Simulation summary

HSE06 predicts that Sr$_3$Ca$_{15}$Bi$_2$Te$_{16}$ in P1 (far configuration) has a calculated maximum gap around the Fermi energy of 1.036 eV, a calculated occupied-unoccupied gap of 0.440 eV, a total spin magnetic moment of the cell of 2 μ_B and a largest atomic spin magnetic moment of 0.468 μ_B.
WC gives a neutral Al-on-Sc antisite defect (Al$_\text{Sc}$) (site 4 of 4) in Y$_3$Sc$_4$AlN$_8$ in P2 (calculated in a cell of 32 atoms) a calculated maximum gap around the Fermi energy of 0.289 eV and a calculated occupied-unoccupied gap of 0.289 eV.
HSE06 predicts that Rb incorporated on the Cs sublattice (Rb$_\text{Cs}$) (18-fold site) in Cs$_6$Fe$_2$O$_5$ in Cm (1-in-12 replacement) has a calculated maximum gap around the Fermi energy of 2.612 eV, a calculated occupied-unoccupied gap of 2.612 eV, a total spin magnetic moment of the cell of 0.000 μ_B and a largest atomic spin magnetic moment of 3.394 μ_B.
HSE06 gives a two-dimensional crystal of Pt$_3$Se$_4$Te$_2$ a calculated maximum gap around the Fermi energy of 1.532 eV and a calculated occupied-unoccupied gap of 1.532 eV.
HSE06 gives Ti incorporated on the Cd sublattice (Ti$_\text{Cd}$) in chalcopyrite CdGeP$_2$ in I$\bar{4}$2d (1-in-8 replacement) a calculated maximum gap around the Fermi energy of 1.375 eV, a calculated occupied-unoccupied gap of 1.375 eV, a total spin magnetic moment of the cell of 2 μ_B and a largest atomic spin magnetic moment of 1.401 μ_B. Measurements on undoped CdGeP2 (I-42d) find a band gap of 1.8 eV.
HISS gives Li incorporated on the Na sublattice (Li$_\text{Na}$) in KNaRu$_2$O$_6$ in C2/c (doped with 25% lithium) (remark: not the ground state) a calculated maximum gap around the Fermi energy of 3.296 eV, a calculated occupied-unoccupied gap of 3.296 eV, a total spin magnetic moment of the cell of 8 μ_B and a largest atomic spin magnetic moment of 0.502 μ_B.
EV93 gives a neutral Ni monovacancy (V$_\text{Ni}$) in NiCdF$_6$ in R$\bar{3}$ (calculated in a cell of 32 atoms) a calculated maximum gap around the Fermi energy of 1.109 eV and a calculated occupied-unoccupied gap of 1.109 eV.
r2SCAN gives InAl$_2$NP$_2$ in Imm2 a calculated maximum gap around the Fermi energy of 1.302 eV and a calculated occupied-unoccupied gap of 1.302 eV.
HSE06 gives Bi substituting for Se (site 2 of 2) in RbKLi2Se2 in P4mm (1 in 8) (remark: doubtful: the run may have ended in a false, metastable or unconverged electronic or spin state) a calculated maximum gap around the Fermi energy of 1.665 eV and a calculated occupied-unoccupied gap of 0.000 eV.
LC-ωPBE gives epsilon-FeSi in P2$_1$3 a calculated maximum gap around the Fermi energy of 6.285 eV and a calculated occupied-unoccupied gap of 6.285 eV. Measurements on FeSi (P213) find a band gap of 0.07 eV (cubic B20, single crystal, infrared reflectivity).
HSEsol gives Mo2Se3Te in P3m1 a calculated maximum gap around the Fermi energy of 1.063 eV and a calculated occupied-unoccupied gap of 1.063 eV. As measured, Mo2Se3Te (alloy, P63/mmc) has an optical gap of 1.42 eV (1 layer, photoluminescence peak).
SOGGA11 predicts that Ru incorporated on the Ge sublattice (Ru$_\text{Ge}$) in clinoenstatite-type MgGeO$_3$ (1-in-8 replacement) (remark: doubtful) has a calculated maximum gap around the Fermi energy of 1.490 eV. In the lab, undoped MgGeO3 (Pbca) shows an optical gap of 5.68 eV (polycrystal, 295 K, diffuse reflectance).
PBE0 gives a neutral Te monovacancy (V$_\text{Te}$) (site 2 of 3) in Pb$_3$Zn$_2$S$_2$Te$_3$ in Cm (calculated in a cell of 30 atoms) a calculated maximum gap around the Fermi energy of 1.521 eV and a calculated occupied-unoccupied gap of 1.521 eV.
HISS predicts that ilmenite-type ZnSiO$_3$ has a calculated maximum gap around the Fermi energy of 7.174 eV and a calculated occupied-unoccupied gap of 7.174 eV.
evGW0@r²SCAN gives As substituting for Se (site 2 of 2) in Ca2MgSe3 in Immm (1 in 15) a calculated maximum gap around the Fermi energy of 1.584 eV and a calculated occupied-unoccupied gap of 1.127 eV.
PBE0 predicts that a neutral Ca monovacancy (V$_\text{Ca}$) in CaGaI$_3$ in C2/m (calculated in a cell of 30 atoms) has a calculated maximum gap around the Fermi energy of 2.867 eV and a calculated occupied-unoccupied gap of 2.867 eV.
HSE06+D3(BJ) predicts that BiBr in P$\bar{1}$ has a calculated maximum gap around the Fermi energy of 0.999 eV and a calculated occupied-unoccupied gap of 0.999 eV. When BiBr (C2/m) is measured, the band gap is 0.26 eV (4.2 K, scanning tunnelling spectroscopy away from step edges).
DD-r²SCANH predicts that Fe incorporated on the Ru sublattice (Fe$_\text{Ru}$) in NaBa$_3$RuO$_6$ in R$\bar{3}$c (1-in-4 replacement) (remark: not the ground state) has a calculated maximum gap around the Fermi energy of 2.991 eV, a calculated occupied-unoccupied gap of 2.991 eV, a total spin magnetic moment of the cell of 12 μ_B and a largest atomic spin magnetic moment of 2.991 μ_B.
HSE06 gives I substituting for S (next to 4 Cd) in Cd3Hg2ZnS6 in P3m1 (1 in 18) a calculated maximum gap around the Fermi energy of 0.984 eV and a calculated occupied-unoccupied gap of 0.000 eV.
PBEsol+D3(BJ) predicts that a neutral Cd monovacancy (V$_\text{Cd}$) (site 1 of 2) in ordered Mg$_{0.4}$Cd$_{0.6}$S in Imm2 (calculated in a cell of 30 atoms) (remark: doubtful: the moment doesn't fit the electron count, so bands are partly filled on this k-mesh) has a calculated maximum gap around the Fermi energy of 1.565 eV and a calculated occupied-unoccupied gap of 0.000 eV.
r²SCAN+rVV10 predicts that F incorporated on the O sublattice (F$_\text{O}$) (site 3 of 3) in NaPb$_2$O$_6$I in P2$_1$/c (1-in-24 replacement) (remark: doubtful) has a calculated maximum gap around the Fermi energy of 1.471 eV.
LDA predicts that 1T-HfS$_2$ has a calculated maximum gap around the Fermi energy of 0.885 eV and a calculated occupied-unoccupied gap of 0.885 eV. In the lab, it shows a band gap of 1.96 eV.
r²SCAN-L gives ordered Si$_{0.5}$Ge$_{0.25}$Sn$_{0.25}$ in I2$_1$2$_1$2$_1$ a calculated maximum gap around the Fermi energy of 0.473 eV and a calculated occupied-unoccupied gap of 0.473 eV.
PBEsol predicts that a neutral S vacancy (next to 1 Ca, 1 Sr and 2 Y) in ordered Sr<sub>0.5</sub>Ca<sub>0.5</sub>Y<sub>2</sub>S<sub>4</sub> in R3m, No. 160 (28-atom supercell) has a calculated maximum gap around the Fermi energy of 1.996 eV and a calculated occupied-unoccupied gap of 0.070 eV.